{"compound": "AlSb", "space_group": "R-3m", "system": "under an applied pressure of 8 GPa", "method": "r2SCAN", "average volume per atom [A^3/atom]": 20.3, "experiment": "AlSb (F-43m) at ambient pressure: volume 28.86 Å³/atom (diffraction)"}
{"compound": "HfNb3O8", "space_group": "C2/m", "method": "r2SCAN", "average volume per atom [A^3/atom]": 12.0}
{"compound": "Pd", "method": "PBEsol", "average volume per atom [A^3/atom]": 14.5, "experiment": "volume 14.75 Å³/atom (diffraction)"}
{"compound": "MgAlLuO4", "space_group": "I4mm", "method": "PBEsol", "average volume per atom [A^3/atom]": 10.6}
{"compound": "ThOs2Si2", "space_group": "I4/mmm", "method": "r2SCAN", "average volume per atom [A^3/atom]": 17.4}
{"compound": "hexagonal FeSe", "space_group": "P63/mmc", "method": "PET-OMat-S (machine-learned potential)", "average volume per atom [A^3/atom]": 16.7, "experiment": "volume 17.02 Å³/atom (diffraction)"}
{"compound": "InS", "space_group": "Fm-3m", "system": "under an applied pressure of 1 GPa", "method": "PBE+SOC", "average volume per atom [A^3/atom]": 23.1, "experiment": "InS (Pnnm) at ambient pressure: volume 23.29 Å³/atom (diffraction)"}
{"compound": "RuCoNiSi6", "space_group": "I4mm", "system": "at 4.5 GPa", "method": "PBEsol", "average volume per atom [A^3/atom]": 13.1}
{"compound": "Al", "space_group": "Im-3m", "method": "r2SCAN", "average volume per atom [A^3/atom]": 16.1, "experiment": "Al (Fm-3m): volume 16.60 Å³/atom (diffraction)"}
{"compound": "InLiO", "space_group": "P4/mmm", "system": "+1.6% biaxial strain in the (110) plane", "method": "LDA", "average volume per atom [A^3/atom]": 12.9}
{"compound": "wurtzite CdS", "system": "-2.4% (11-20) biaxial strain", "method": "LDA", "average volume per atom [A^3/atom]": 23.3, "experiment": "unstrained CdS (P63mc): volume 25.12 Å³/atom (diffraction)"}
{"compound": "Sc3TiN4", "space_group": "Pm-3m", "system": "+0.75% (110) biaxial strain", "method": "PET-OMAD-S (machine-learned potential)", "average volume per atom [A^3/atom]": 10.7}
{"compound": "Sc2In2Al3N7", "space_group": "R3m", "system": "-1% biaxial strain in the (0001) plane", "method": "r2SCAN", "average volume per atom [A^3/atom]": 10.3}
{"compound": "TiNiSi4", "space_group": "F222", "system": "under an applied pressure of 20 GPa", "method": "PBEsol", "average volume per atom [A^3/atom]": 11.7}
{"compound": "NaGaSeTe", "space_group": "R3m", "method": "r²SCAN+D3(BJ)", "remark": "doubtful", "average volume per atom [A^3/atom]": 30.4}
{"compound": "ordered ZnS0.4Se0.4Te0.2", "space_group": "I-4m2", "system": "uniaxial [001] strain of +3%", "method": "Stillinger-Weber (force field)", "average volume per atom [A^3/atom]": 23.1}